According to r²SCAN, YRuIn4 (Pmma) has a volume of 22.5 Å³ per atom.

According to r2SCAN+rVV10, C6H6BClO2 (#14) has a volume of 10.9 Å³ per atom. Experimentally, C6H6BClO2 (P21/c) has a volume of 11.86 Å³/atom (133 K, diffraction).

According to r2SCAN+rVV10, CuS2BrO8 (#12) has a volume of 14.8 Å³ per atom.

At the r2SCAN+U level, Ce6NbO12 (#148) shows a volume of 15.3 Å³ per atom.

According to r²SCAN, Cs3ErF6 (#12) has a volume of 23.4 Å³ per atom.

According to r2SCAN+U+rVV10, FeBr3 (iron tribromide) (#1) has a volume of 31.9 Å³ per atom.

According to r2SCAN+rVV10, MnTe3 (#14) has a volume of 29.4 Å³ per atom.

According to r²SCAN, LaNiPt4 (#191) has a volume of 17.8 Å³ per atom.

According to r²SCAN, BaAu2GeS4 (#20) has a volume of 24.9 Å³ per atom.

According to r²SCAN, LaPd2GeSb (#129) has a volume of 21.1 Å³ per atom.

At the r2SCAN+rVV10 level, Na2U2SnSe6 (#12) shows a volume of 28.1 Å³ per atom.

According to r²SCAN, Na2YbGeO4 (#121) has a volume of 14.9 Å³ per atom.